Simulation summary

Calculations on the Zr4SnC2Se(11-20) surface (P-6m2, no. 187) (8.5 Å film) with HSE (remark: doubtful: it includes the strain energy of another functional's geometry) yield a surface energy of 2.1 J/m².

With r2SCAN+SOC, we obtain for the W3Si4(100) surface (I4/mmm, no. 139) (4.8 Å film) a work function of 4.7 eV.

With GGA-PBEsol, we obtain for B incorporated on the Zn sublattice in orthorhombic ZnSiN2 (on 1 of 8 sublattice sites) a substitution energy of 2.9 eV.

Calculations on Zn4Cd6SeSTe8 (P1, no. 1) with PBE0 (remark: doubtful: it includes the strain energy of another functional's geometry) yield an energy of mixing from Zn2Cd3SeTe4 and Zn2Cd3STe4 in the Cm structure of 0.137 meV/atom.

Calculations on Fe3Al (P4/mmm, no. 123) with PBEsol+DMFT yield a largest lasting moment of a d shell in the paramagnet of 2.170 μB and a largest instantaneous moment of a d shell of 2.529 μB.

With HISS, we obtain for a free-standing 2D crystal of Nb2Se3 (P3m1, no. 156) (1 layer) a calculated band gap of 0.0 eV. When bulk Nb2Se3 (P21/m) is measured, the band gap is 0 eV (a metal, no gap).

Calculations on MoGe2 (P6_222, no. 180) with AM05 yield a calculated band gap of 0.0 eV. In the lab, MoGe2 (phase not stated) shows a band gap of 0 eV (metallic, no gap).

With vdW-DF3-opt1, we obtain for the (11-20) surface of YTaN2 (P63/mmc) (7.9 Å film) (remark: doubtful: it includes the strain energy of another functional's geometry) a surface energy of 2.6 J/m².

Calculations on the Cu2InGaSe2Te2(100) surface (C2, no. 5) (14.7 Å film) with PBEsol+D3 yield an ionization potential of 4.7 eV.

Calculations on the Rh2Au3Zn4(0001) surface (P-3m1, no. 164) (8.2 Å film) with HSE yield a work function of 4.6 eV.

Calculations on half-Heusler HfRhAs with GAM yield a mean electron mass of 0.16 electron masses.

With GGA-PBEsol, we obtain for a neutral Li interstitial in Cu2Ti3O8 (C2/m) (26-atom cell, from the pure elements) (remark: not the ground state) a defect formation energy of -3.2 eV.

With HSE, we obtain for substitutional tin on the vanadium site (Sn(V)) in monoclinic LaVO4 (1 in 4) a calculated widest gap near the Fermi level of 2.487 eV, a calculated gap between filled and empty levels of 2.487 eV, a net spin moment of the cell of 1 μB and a largest spin moment on one atom of 0.797 μB. In experiments on undoped LaVO4 (monoclinic monazite, P21/c), the band gap is 3.5 eV (powder).

With WC, we obtain for CuAlSTe (Cc, no. 9) an energy of formation of -0.5 eV per atom.

With BEEF-vdW, we obtain for a neutral Ga vacancy in SrPd2Ga3 (P6/mmm) (36-atom cell, from the pure elements) (remark: doubtful: it includes the strain energy of another functional's geometry) a defect formation energy of 0.9 eV.

Calculations on a neutral iridium vacancy defect (Vac(Ir)) (site 2 of 3) in Ir5GaAl4 (P4/mmm, no. 123) (40-atom cell, from the pure elements) with LDA (remark: doubtful: it includes the strain energy of another functional's geometry) yield a defect formation energy of 1.5 eV.

Calculations on the La3In2Ga(10-10) surface (P-3m1, no. 164) (18.8 Å film) with HSE (remark: doubtful: it includes the strain energy of another functional's geometry) yield a surface energy of 0.9 J/m².

Calculations on BaSrCuSi2O7 (P2_1, no. 4) with r²SCAN (remark: doubtful) yield a hole mass (harmonic mean over directions) of 2.304 m_e.

With r2SCAN+rVV10, we obtain for a neutral lithium-on-cadmium antisite defect (Li(Cd)) in hexagonal LiCdBO3 (36-atom cell, from the pure elements) (remark: doubtful: it includes the strain energy of another functional's geometry) a defect formation energy of 0.4 eV.

With BEEF-vdW, we obtain for a (111) thin film of TiAl3 (about 11 Å thick, with Ir for the outermost Al) a density of states within about 0.2 eV of the Fermi level of 0.747 states/eV per atom.

With r²SCAN, we obtain for Ta2W2Mo (R-3m) a lattice constant a of 4.549 Å, a lattice constant c of 13.83 Å, a density of 16.59 g/cm³, a mean distance to the nearest neighbour of 2.759 Å and a shortest distance between two atoms of 2.741 Å.

With SevenNet-l3i5 (machine-learned potential), we obtain for the (010) surface of Sc2In2GaN5 (Immm) (6.8 Å film) a surface energy of 0.7 J/m².

Calculations on V substituting for Cd in Cd2HgTe3 (C2) (5.56% V) with GGA-PBEsol yield a net spin moment of the cell of 3 μB and a largest spin moment on one atom of 2.527 μB.

Calculations on substitutional rhodium on the gold site (Rh(Au)) in Nb3Au (Pm-3n, no. 223) (1 in 8) with r²SCAN yield a substitution energy of -0.8 eV.

Calculations on the TiV2Mn(010) surface (Immm, no. 71) (12.4 Å film) with GGA-PBEsol yield a mean distance to the nearest neighbour of 2.438 Å, a distance between the film's outermost nuclei of 10.22 Å and a shortest distance between two atoms of 2.353 Å.

Calculations on OsOBrCl (C2/c, no. 15) with rev-vdW-DF2 yield a density of states within about 0.4 eV of the Fermi level of 0.271 states/eV per atom and an energy of mixing from OsOCl2 and OsOBr2 in the Immm structure of 1.237 meV/atom.

Calculations on a free-standing 2D crystal of Nb2Sn3S6Se4 (Cm, no. 8) (1 layer) with rev-vdW-DF2 yield an electron affinity of 5.6 eV.

Calculations on a neutral boron interstitial (B(i)) in Ti2MnPd9 (P4/mmm, no. 123) (48-atom cell) with GGA-PBEsol yield a density of states within about 0.4 eV of the Fermi level of 0.389 states/eV per atom, a spin polarisation near the Fermi level of 21.48 %, a net spin moment of the cell of 17.29 μB and a largest spin moment on one atom of 3.981 μB.

Calculations on the KBa2BiO5(100) surface (Immm, no. 71) (8.6 Å film) with HSE yield an ionization potential of 4.9 eV.

Calculations on the (11-20) surface of BaRhTeO6 (P312) (7.8 Å film) with HISS yield a calculated band gap of 0.0 eV.

Calculations on Cl substituting for Se in RbFeSe2 (C2/c) (1 in 16) with GGA-PBEsol yield a calculated gap between filled and empty levels of 0.000 eV.

With r2SCAN+rVV10+SOC, we obtain for the neutral palladium self-interstitial (Pd(i)) in LaYPd5Ga2 (P4/mmm, no. 123) (36-atom cell, from the pure elements) (remark: doubtful: it includes the strain energy of another functional's geometry) a defect formation energy of 0.6 eV.